DFT results

According to r²SCAN, GaAl6BN8 (P-4m2) (+1% biaxial strain in the (001) plane) has a (001) out-of-plane strain of -1.041 %.
According to PET-MAD-S 1.6 (machine-learned potential), SrBe2As2 (I4/mmm) (remark: without LO-TO splitting) has a top zone-centre optical mode of 529 cm-1.
At the AM05 level, In₂GaAlN₄ (I4̄) shows a calculated smallest direct gap of 1.068 eV.
At the SevenNet-0+D3(BJ) (machine-learned potential) level, SnIrS (#14) shows a bulk modulus of 134 GPa.
According to GGA-PBEsol, TlKO$_{2}$ (#166) has a calculated VBM–CBM gap of 0.94 eV.
At the PET-MAD-S 1.6 (machine-learned potential) level, SnGaAu$_{2}$Sr (#44) shows a bulk modulus of 65 GPa.
At the HSE level, Cu$_{3}$HgS$_{3}$Te (#160) shows an electronic DOS in a window of about ±0.2 eV centered on the Fermi energy of 0.613 states/eV per atom.
According to WC, GaCd$_{2}$PN$_{4}$ (#31) (on the lattice of Cd2InPN4) has a calculated VBM–CBM gap of 0.43 eV.
At the LDA level, AgYSeS (#8) shows a ΔE$_{f}$ of -1.35 eV/atom.
At the r²SCAN level, Sn$_{3}$S$_{2}$Se (#71) shows a calculated VBM–CBM gap of 0.00 eV.
At the LDA level, Ba₂HFI₂ (No. 115) (uniaxial [110] strain of +1.6%) shows a strain energy of 1.131 meV atom⁻¹ and a tension-positive uniaxial stress of 0.922 GPa.
At the r²SCAN-L level, GaVTa (#74) (+1% biaxial strain in the (100) plane) shows an electronic DOS in a window of about ±0.2 eV centered on the Fermi energy of 0.733 states/eV per atom.
At the r²SCAN level, Ni$_{2}$MgO$_{3}$ (#12) shows a bulk modulus of 199 GPa.
At the HSE level, RuLiF$_{6}$ (#149) (-1.2% biaxial strain in the (0001) plane) shows a calculated VBM–CBM gap of 3.52 eV.
According to HSE, Sb$_{3}$Al$_{2}$P$_{3}$As$_{2}$ (#44) has a ΔE$_{f}$ of 0.03 eV/atom.
At the SevenNet-l3i5 (machine-learned potential) level, CuAgBr$_{6}$ (#149) (remark: doubtful: it relaxed to a cell whose proportions differ from the given one's by over 8%) shows a ΔE$_{f}$ of -0.14 eV/atom.
According to vdW-DF2, Sc6AlGaSi4 (C2/m) (-0.8% biaxial strain in the (001) plane) has an electronic DOS in a window of about ±0.4 eV centered on the Fermi energy of 0.604 states/eV per atom, a strain energy of 1.795 meV atom⁻¹ and a mean biaxial stress (tension positive) of -1.715 GPa.
At the GGA-PBEsol level, GaPdZr (#187) (remark: without LO-TO splitting) shows a top zone-centre optical mode of 225 cm-1.
At the GGA-PBEsol level, Sc$_{2}$N (#186) (+1.2% biaxial strain in the (11-20) plane) shows a softest optical mode frequency at q = 0 (negative if unstable) of 50.06 cm-1.
Experimentally, ZrPbO3 (Pbam) has a volume of 14.27 Å³/atom (100 K, diffraction). At the r²SCAN level, ZrPbO$_{3}$ (#74) shows a cell volume per atom of 14.2 A^3/atom.
According to HSE, AlB$_{3}$P$_{2}$Sb$_{2}$ (#35) (at 3 GPa) (remark: doubtful) has a calculated smallest direct gap of 0.350 eV.
According to r²SCAN, SnSi$_{3}$ (#59) (-2.25% biaxial strain in the (010) plane) has a strain energy of 13.08 meV atom⁻¹ and a mean biaxial stress (tension positive) of -4.046 GPa.
According to GGA-PBEsol, IrCdRbBr$_{4}$Cl$_{2}$ (#5) has an average high-frequency dielectric constant of 3.593 and a directionally averaged long-wavelength refractive index of 1.895.
At the HSE level, KYS2 (R-3m) (+2% biaxial strain in the (11-20) plane) (remark: without LO-TO splitting) shows a top zone-centre optical mode of 268 cm-1.